{"formula": "gallium monoselenide", "sg": "P-6m2", "measured": "a = 3.755, c = 15.946 Å (ε (2H)); GaSe (hexagonal, P63/mmc): density 5.03 g/cm³", "xc": "PBE+D3(BJ)", "unit-cell edge length a [Å]": 3.773, "c-axis length [Å]": 15.84, "crystallographic density D_x [g cm⁻³]": 5.056, "mean nearest-neighbour distance [Å]": 2.460}
{"formula": "strontium niobium tungsten oxide (Sr2NbWO6)", "sg": "P4/m", "case": "pressure: 8 GPa", "xc": "r²SCAN", "unit-cell edge length a [Å]": 5.591, "c-axis length [Å]": 3.974, "crystallographic density D_x [g cm⁻³]": 7.325, "mean nearest-neighbour distance [Å]": 2.120}
{"formula": "L11 CoPt", "sg": "R-3m", "measured": "CoPt (phase not stated): density 15.74 g/cm³ (annealed, partially ordered)", "xc": "GGA-PBEsol", "unit-cell edge length a [Å]": 2.664, "c-axis length [Å]": 12.74, "crystallographic density D_x [g cm⁻³]": 16.16, "mean nearest-neighbour distance [Å]": 2.622, "minimum distance from Pt to its nearest neighbors [Å]": 2.622, "d_max from Pt to its first coordination shell [Å]": 2.664}
{"formula": "Mo2CoS4", "sg": "C2/m", "case": "-0.75% biaxial strain in the (010) plane", "measured": "Mo2CoS4 (C2/m): a = 13.091, b = 3.277, c = 5.897 Å (diffraction, on the paper's own axes)", "xc": "GGA-PBE", "unit-cell edge length a [Å]": 12.30, "cell length b [Å]": 3.217, "c-axis length [Å]": 5.876, "crystallographic density D_x [g cm⁻³]": 5.965, "mean nearest-neighbour distance [Å]": 2.323, "minimum distance from Mo to its nearest neighbors [Å]": 2.365}
{"formula": "Ti2WNiSi4", "sg": "Pm", "case": "+2.4% biaxial strain in the (001) plane", "xc": "GGA-PBEsol", "unit-cell edge length a [Å]": 4.957, "cell length b [Å]": 3.786, "c-axis length [Å]": 6.017, "crystallographic density D_x [g cm⁻³]": 6.728, "mean nearest-neighbour distance [Å]": 2.407, "minimum distance from W to its nearest neighbors [Å]": 2.571}
{"formula": "Ti-W-Ru compound TiW4Ru5", "sg": "P4/mmm", "case": "+0.8% (001) biaxial strain", "xc": "r²SCAN", "unit-cell edge length a [Å]": 2.892, "c-axis length [Å]": 17.75, "crystallographic density D_x [g cm⁻³]": 14.41, "mean nearest-neighbour distance [Å]": 2.692, "minimum distance from W to its nearest neighbors [Å]": 2.730, "d_max from W to its first coordination shell [Å]": 2.892}
{"formula": "palladium germanide (Pd2Ge)", "sg": "P63/mmc", "case": "pressure: 15 GPa", "measured": "Pd2Ge (Fe2P type, P-62m) at ambient pressure: density 10.69 g/cm³ (X-ray density)", "xc": "GGA-PBEsol", "unit-cell edge length a [Å]": 4.187, "c-axis length [Å]": 5.388, "crystallographic density D_x [g cm⁻³]": 11.59, "mean nearest-neighbour distance [Å]": 2.510, "avg. 1NN shell distance (Pd site) [Å]": 2.714}
{"formula": "Lu-Ru compound Lu3Ru2", "sg": "P63/m", "xc": "r²SCAN", "unit-cell edge length a [Å]": 7.423, "c-axis length [Å]": 4.607, "crystallographic density D_x [g cm⁻³]": 10.98, "mean nearest-neighbour distance [Å]": 2.758}
{"formula": "iron cobalt indium silicide (Fe2Co4InSi)", "sg": "R-3m", "case": "+1% (0001) biaxial strain", "xc": "GGA-PBE", "unit-cell edge length a [Å]": 4.123, "c-axis length [Å]": 20.21, "crystallographic density D_x [g cm⁻³]": 8.208, "mean nearest-neighbour distance [Å]": 2.387, "minimum distance from Fe to its nearest neighbors [Å]": 2.378, "d_max from Fe to its first coordination shell [Å]": 2.931}
{"formula": "gray antimony (Sb)", "measured": "a = 4.299, c = 11.25 Å (trigonal, hexagonal axes), density 6.7 g/cm³ (antimony, A7 (arsenic type))", "xc": "GGA-PBEsol", "unit-cell edge length a [Å]": 4.320, "c-axis length [Å]": 11.07, "crystallographic density D_x [g cm⁻³]": 6.782, "mean nearest-neighbour distance [Å]": 2.926}
{"formula": "lithium cobalt vanadium oxide (Li2Co3VO8)", "sg": "R-3m", "xc": "PBE+U", "unit-cell edge length a [Å]": 5.759, "c-axis length [Å]": 13.85}
{"formula": "samarium titanium aluminum oxide (Sm2TiAlO6)", "sg": "P4/mmm", "case": "pressure: 1.5 GPa", "xc": "GGA-PBE", "unit-cell edge length a [Å]": 3.851, "c-axis length [Å]": 7.649, "crystallographic density D_x [g cm⁻³]": 6.903, "mean nearest-neighbour distance [Å]": 2.053, "minimum distance from O to its nearest neighbors [Å]": 1.881, "d_max from O to its first coordination shell [Å]": 1.944}
{"formula": "tungsten cobalt arsenide (WCoAs8)", "sg": "P-31c", "xc": "GGA-PBE", "unit-cell edge length a [Å]": 6.655, "c-axis length [Å]": 9.473}
{"formula": "Cu-In compound CuIn", "sg": "P4/mmm", "xc": "GGA-PBE", "unit-cell edge length a [Å]": 3.097, "c-axis length [Å]": 3.721, "crystallographic density D_x [g cm⁻³]": 8.299, "mean nearest-neighbour distance [Å]": 2.874}
{"formula": "scandium monogermanide", "sg": "Cmcm", "case": "-1% (100) biaxial strain", "measured": "ScGe (Cmcm): a = 4.007, b = 10.06, c = 3.762 Å (powder, diffraction, on the paper's own axes)", "xc": "GGA-PBEsol", "unit-cell edge length a [Å]": 4.000, "cell length b [Å]": 9.908, "c-axis length [Å]": 3.705, "crystallographic density D_x [g cm⁻³]": 5.319, "mean nearest-neighbour distance [Å]": 2.643, "minimum distance from Sc to its nearest neighbors [Å]": 2.711}
{"formula": "WMoS4", "sg": "P-6m2", "case": "-2% biaxial strain in the (0001) plane", "xc": "PBE+D3(BJ)", "unit-cell edge length a [Å]": 3.088, "c-axis length [Å]": 12.18, "crystallographic density D_x [g cm⁻³]": 6.735, "mean nearest-neighbour distance [Å]": 2.391, "minimum distance from W to its nearest neighbors [Å]": 2.395, "d_max from W to its first coordination shell [Å]": 2.395}
{"formula": "CdPTe3", "sg": "C2/m", "case": "+2.4% (001) biaxial strain", "xc": "PBE+D3(BJ)", "unit-cell edge length a [Å]": 7.133, "cell length b [Å]": 12.36, "c-axis length [Å]": 7.368, "crystallographic density D_x [g cm⁻³]": 5.676, "mean nearest-neighbour distance [Å]": 2.536, "minimum distance from Cd to its nearest neighbors [Å]": 3.020}
{"formula": "lithium tin carbide (Li2Sn2C3)", "sg": "R3m", "case": "pressure: 6 GPa", "xc": "GGA-PBEsol", "unit-cell edge length a [Å]": 3.424, "c-axis length [Å]": 27.07, "crystallographic density D_x [g cm⁻³]": 5.207, "mean nearest-neighbour distance [Å]": 2.122, "minimum distance from Sn to its nearest neighbors [Å]": 2.092, "d_max from Sn to its first coordination shell [Å]": 2.182}
{"formula": "CSi3", "sg": "P-4m2", "xc": "GGA-PBE", "unit-cell edge length a [Å]": 3.440, "c-axis length [Å]": 5.029, "crystallographic density D_x [g cm⁻³]": 2.687, "mean nearest-neighbour distance [Å]": 2.068, "minimum distance from Si to its nearest neighbors [Å]": 1.997, "d_max from Si to its first coordination shell [Å]": 2.282}
{"formula": "La3TiAl2O9", "sg": "P4/mmm", "case": "-2% uniaxial strain along [110]", "xc": "GGA-PBE", "unit-cell edge length a [Å]": 3.836, "c-axis length [Å]": 11.67, "crystallographic density D_x [g cm⁻³]": 6.409, "mean nearest-neighbour distance [Å]": 2.061, "minimum distance from La to its nearest neighbors [Å]": 2.678, "d_max from La to its first coordination shell [Å]": 2.790}
{"formula": "ZrTiN2O", "sg": "Cm", "case": "+1.6% uniaxial strain along [100]", "xc": "GGA-PBEsol", "unit-cell edge length a [Å]": 13.33, "cell length b [Å]": 3.159, "c-axis length [Å]": 7.940, "crystallographic density D_x [g cm⁻³]": 5.590, "mean nearest-neighbour distance [Å]": 2.035, "minimum distance from Zr to its nearest neighbors [Å]": 2.087}
{"formula": "tantalum niobium nitride (Ta3NbN4)", "sg": "C2", "xc": "r²SCAN", "unit-cell edge length a [Å]": 4.109, "cell length b [Å]": 10.27, "c-axis length [Å]": 4.109, "crystallographic density D_x [g cm⁻³]": 13.25, "mean nearest-neighbour distance [Å]": 2.216, "β angle of the conventional unit cell [°]": 90.03}
{"formula": "Al2In2BAs5", "sg": "Cm", "xc": "GGA-PBEsol", "unit-cell edge length a [Å]": 20.85, "cell length b [Å]": 3.966, "c-axis length [Å]": 5.695, "crystallographic density D_x [g cm⁻³]": 4.905, "mean nearest-neighbour distance [Å]": 2.346, "β angle of the conventional unit cell [°]": 105.8}
{"formula": "thulium iron boride (TmFe12B6)", "sg": "R-3m", "xc": "GGA-PBE", "unit-cell edge length a [Å]": 9.525, "c-axis length [Å]": 7.393}
{"formula": "indium gallium nitride (In3GaN4)", "sg": "Cm", "xc": "DFT-LDA", "unit-cell edge length a [Å]": 12.57, "cell length b [Å]": 3.412, "c-axis length [Å]": 5.928, "crystallographic density D_x [g cm⁻³]": 6.951, "mean nearest-neighbour distance [Å]": 2.032, "β angle of the conventional unit cell [°]": 117.9}
{"formula": "Al2AsSb", "sg": "P3m1", "case": "-2% (0001) biaxial strain", "xc": "GGA-PBEsol", "unit-cell edge length a [Å]": 4.093, "c-axis length [Å]": 6.959, "crystallographic density D_x [g cm⁻³]": 4.123, "mean nearest-neighbour distance [Å]": 2.502, "minimum distance from Sb to its nearest neighbors [Å]": 2.588, "d_max from Sb to its first coordination shell [Å]": 2.661}
{"formula": "Ni8GeSi7", "sg": "Pm", "case": "+3% uniaxial strain along [100]", "xc": "GGA-PBE", "unit-cell edge length a [Å]": 5.393, "cell length b [Å]": 3.221, "c-axis length [Å]": 11.47, "crystallographic density D_x [g cm⁻³]": 6.157, "mean nearest-neighbour distance [Å]": 2.308, "minimum distance from Si to its nearest neighbors [Å]": 2.293}
{"formula": "Sn3Ge3N8", "sg": "R3", "xc": "GGA-PBEsol", "unit-cell edge length a [Å]": 10.06, "c-axis length [Å]": 6.248, "crystallographic density D_x [g cm⁻³]": 6.245, "mean nearest-neighbour distance [Å]": 1.894}
{"formula": "Ga6Ni2B4O17", "sg": "Cm", "xc": "PBE+U", "unit-cell edge length a [Å]": 15.57, "cell length b [Å]": 5.860, "c-axis length [Å]": 11.07, "β angle of the conventional unit cell [°]": 134.6}
{"formula": "ZnS", "sg": "P63mc", "case": "started as P63mc", "measured": "a = 3.82, c = 50.08 Å (16-layer polytype, diffraction); ZnS (phase not stated): density 4.09 g/cm³ (298 K, CVD)", "xc": "GGA-PBEsol", "unit-cell edge length a [Å]": 3.789, "c-axis length [Å]": 49.52, "crystallographic density D_x [g cm⁻³]": 4.206, "mean nearest-neighbour distance [Å]": 2.320, "min. NN distance for Zn [Å]": 2.319}
{"formula": "Ga7P4Sb3", "sg": "Cm", "case": "+1.5% (001) biaxial strain", "xc": "GGA-PBE", "unit-cell edge length a [Å]": 13.83, "cell length b [Å]": 4.170, "c-axis length [Å]": 12.14, "crystallographic density D_x [g cm⁻³]": 4.659, "mean nearest-neighbour distance [Å]": 2.458, "minimum distance from Sb to its nearest neighbors [Å]": 2.624}
{"formula": "gamma′-Fe4C", "sg": "Pm-3m", "case": "no spin", "xc": "GGA-PBE", "unit-cell edge length a [Å]": 3.697, "crystallographic density D_x [g cm⁻³]": 7.739, "mean nearest-neighbour distance [Å]": 2.001}